Simulation summary

r2SCAN predicts that the (11-20) surface of BaAlSnH (P3m1) (11.4 Å film) has a surface energy γ of 0.78 J/m². HSE06 gives Zn substituting for Al (next to 6 Al, 3 Cu and 3 Ti) in Ti2CuAl (P3m1) (1 in 8) (remark: doubtful: the cells may differ in a second way, such as a distortion that only some of them made, so their differences needn't come from the stated change) a DOS near EF (about ±0.4 eV) of 0.546 states/eV per atom. r2SCAN+rVV10 predicts that the neutral Sn vacancy (site 3 of 3) in trigonal TiSn3S6Se2 (P3m1) (36-atom supercell, referenced to the pure elements) has a formation energy of 4.79 eV. revPBE0 gives In replacing Ta in M'-yttrium orthotantalate (P2/c) (sublattice concentration 1/4) a calculated max. energy gap near EF of 3.665 eV, a calculated HOMO-LUMO energy gap ΔEHL of 2.695 eV, a total spin moment ms of the cell of 2 μB and a maximum atom-resolved spin moment of 0.677 μB. Experiment gives YTaO4 (P2/c) an optical gap of 5.1 eV (at an unstated temperature, from absorption and luminescence, on a powder). r2SCAN gives the (100) surface of tetragonal VWRu (P4/nmm) (thickness t = 7.6 Å) a surface energy γ of 3.29 J/m². GAM gives the neutral Sr vacancy in monoclinic Sr2MnWO6 (P21/c) (40-atom supercell, referenced to the pure elements) (remark: not the ground state; doubtful: it includes the strain energy of another functional's geometry) a formation energy of 4.83 eV. HSE06 gives the (010) surface of monoclinic Mo2AsS2 (P21/m) (thickness t = 9.5 Å) a DOS near EF (about ±0.2 eV) of 0.247 states/eV per atom. PBEsol predicts that the (11-20) surface of trigonal Sr2NiCu3Si2 (P3m1) (thickness t = 8.1 Å) has a WF of 3.52 eV.